Computed values

formula, symmetry, system, measured, functional, remark, result
Sc2InGaSe6, R3, -1% biaxial strain in the (0001) plane, -, DFT-PBEsol, -, total energy per atom referenced to zero strain 1.693 meV per atom; mean in-plane stress σ_∥ (positive = tensile) -1.097 GPa
cubic CsPbBr3, Pm-3m, -, volume = 40.45 Å³/atom (diffraction), PET-MAD-S 1.6+D3(BJ) (machine-learned potential), -, volume 41.1 Å^3/atom
SrCaRe2Bi4, P4mm, lattice parameters set to SrCaMn2Bi4 values, -, DFT (LDA), -, theoretical electronic band gap 0.00 eV
ZrHfSi2O8, Imm2, -, -, DFT-r2SCAN, -, reciprocal of the direction-averaged inverse hole effective mass 1.755 m₀
Li2Ga, Cmcm, "+1.5% equibiaxial strain in (010), other strain components zero", -, PET-OMat-S (machine-learned potential), -, total energy per atom referenced to zero strain 1.609 meV per atom; mean in-plane stress σ_∥ (positive = tensile) 1.068 GPa
Cu2GeO4, I-42m, -, -, DFT-PBEsol, -, ΔE_f -0.92 eV/atom
ordered MoS0.25Te1.75, Cm, -, -, rev-vdW-DF2, -, "unit-cell edge length a 28.59 Å; lattice parameter b 3.486 Å; cell length c 6.031 Å; mass per unit volume 7.396 g/cm3; mean nearest-neighbour distance 2.651 Å; ∠(a, c) of the conventional cell 102.1 degrees"
ordered Al0.25Ga0.75N, P3m1, uniaxially strained by -2.25% along [11-20], "Al0.25Ga0.75N (alloy, P63mc): band gap = 3.95 eV (film, 106 nm, 300 K, spectroscopic ellipsometry)", GW (G0W0@PBE), -, theoretical minimum vertical band gap 3.524 eV
KSb2NbO6, P4mm, -, -, PBE+D3(BJ), doubtful, reciprocal of the direction-averaged inverse hole effective mass 5.896 m₀
ordered ZnSe0.5Te0.5, R3m, -, -, Stillinger-Weber (force field), -, volume 25.6 Å^3/atom
ordered Hf0.25Zr0.75S2, P-43m, -, -, DFT (LDA), doubtful, reciprocal of the direction-averaged inverse hole effective mass 0.558 m₀
diamond cubic Si, -, -, "smallest direct gap = 3.35 eV (crystalline silicon, E0' transition)", B3LYP, -, theoretical minimum vertical band gap 3.886 eV
GaNbP2I2, P2/m, -, -, DFT (LDA), -, theoretical electronic band gap 0.00 eV
CoPd3Ni2, Amm2, -, -, PET-OMat-S (machine-learned potential), -, volume 13.3 Å^3/atom
Y3Sc2InN6, Pm, -, -, PET-MAD-S 1.6+D3(BJ) (machine-learned potential), -, lowest optical-branch frequency at the BZ center (negative for an imaginary mode) 102.5 cm^-1
LaHg2, P6/mmm, -, volume = 25.83 Å³/atom (diffraction), PET-OMat-S (machine-learned potential), -, volume 27.1 Å^3/atom
MnVS3, C2, lattice parameters set to MnPS3 values, -, DFT (LDA), -, theoretical electronic band gap 0.17 eV
BiRuFe2O6, R3, -, -, DFT-PBEsol, -, ΔE_f -1.13 eV/atom
Fe2CoNi, P4/mmm, uniaxially strained by -0.5% along [001], -, PET-OMat-S (machine-learned potential), -, total energy per atom referenced to zero strain 0.124 meV per atom; uniaxial tensile stress (negative in compression) -0.689 GPa
Ba2ZrSnO6, P4/mmm, -, -, rigid-ion Morse (force field), -, G_Hill 97.80 GPa; VRH-averaged elastic modulus E 245.3 GPa; second-order elastic constant C11 292.9 GPa; second-order elastic constant C12 112.6 GPa; second-order elastic constant C13 89.92 GPa; second-order elastic constant C33 324.2 GPa
BiNbTe4, Pmn21, -, -, PBE+D3(BJ), -, mean density of states in a window of roughly ±0.4 eV centred on E_F 0.474 states/eV per atom
Ga3NPAs, Cm, -, -, DFT-PBEsol, -, "mass per unit volume 5.129 g/cm3; mean nearest-neighbour distance 2.137 Å; unit-cell edge length a 19.18 Å; lattice parameter b 3.665 Å; cell length c 6.426 Å; ∠(a, c) of the conventional cell 109.4 degrees"
TaS2, -, "sheet, +1.5% biaxial strain in its plane", -, WC, -, electron work function 6.01 eV
GeBiSbSe4, I-4m2, -, -, optB88-vdW, -, volume 27.5 Å^3/atom